Within r²SCAN, Mg2InVO6 in Cc is found to have a unit-cell parameter a of 11.05 Å, a b of 7.904 Å, a lattice parameter c of 5.813 Å, a ρ_calc of 4.344 g/cm³, an average nearest-neighbor distance of 1.897 Å and an interaxial angle β in the conventional cell of 110.8 deg. Within GGA-PBEsol, β-K2Hg3Ge2S8 is found to have a unit-cell parameter a of 9.641 Å, a b of 8.325 Å, a lattice parameter c of 9.657 Å, a ρ_calc of 4.648 g/cm³, an average nearest-neighbor distance of 2.384 Å and an interaxial angle β in the conventional cell of 94.35 deg. In experiments on it, a = 9.595, b = 8.361, c = 9.664 Å (single crystal, 293 K, single-crystal X-ray diffraction, on the paper's own axes). In experiments on K2Hg3Ge2S8 (α, orthorhombic, Aea2), the density is 4.674 g/cm³ (from X-ray cell). K2PbSnO3 in C2 was studied in GGA-PBEsol, where its unit-cell parameter a equals 11.74 Å, its b equals 8.354 Å, its lattice parameter c equals 8.353 Å, its ρ_calc equals 5.134 g/cm³, its average nearest-neighbor distance equals 2.295 Å and its interaxial angle β in the conventional cell equals 134.4 deg. Within GGA-PBEsol, Fe9PtPd2 in P4/mmm (-0.5% biaxial strain parallel to (001)) is found to have a unit-cell parameter a of 3.666 Å, a lattice parameter c of 11.15 Å, a ρ_calc of 10.09 g/cm³, an average nearest-neighbor distance of 2.592 Å, a shortest Fe–X distance (X in the first shell) of 2.592 Å and a distance from Fe to its farthest first-shell neighbor of 2.615 Å. GaAl2N3 in Immm (+1% biaxial strain parallel to (001)) was studied in GGA-PBE, where its unit-cell parameter a equals 2.957 Å, its b equals 4.181 Å, its lattice parameter c equals 8.763 Å, its ρ_calc equals 5.080 g/cm³, its average nearest-neighbor distance equals 2.054 Å and its shortest Ga–X distance (X in the first shell) equals 2.090 Å. PtVGeSi in Pm (+1.5% biaxial strain parallel to (001)) was studied in GGA-PBEsol, where its unit-cell parameter a equals 5.799 Å, its b equals 3.310 Å, its lattice parameter c equals 6.309 Å, its ρ_calc equals 9.512 g/cm³, its average nearest-neighbor distance equals 2.478 Å and its shortest Pt–X distance (X in the first shell) equals 2.387 Å. Co2NiAg in P3m1 (+1% uniaxial deformation along [0001]) was studied in GGA-PBEsol, where its unit-cell parameter a equals 2.570 Å, its lattice parameter c equals 17.00 Å, its ρ_calc equals 9.713 g/cm³, its average nearest-neighbor distance equals 2.471 Å, its shortest Ag–X distance (X in the first shell) equals 2.570 Å and its distance from Ag to its farthest first-shell neighbor equals 2.765 Å. ordered Hf0.25Ti0.75O2 in Cmmm (-1.5% biaxial strain parallel to (100)) was studied in r²SCAN, where its unit-cell parameter a equals 6.598 Å, its b equals 6.503 Å, its lattice parameter c equals 5.970 Å, its ρ_calc equals 5.835 g/cm³, its average nearest-neighbor distance equals 1.950 Å and its shortest Ti–X distance (X in the first shell) equals 1.941 Å.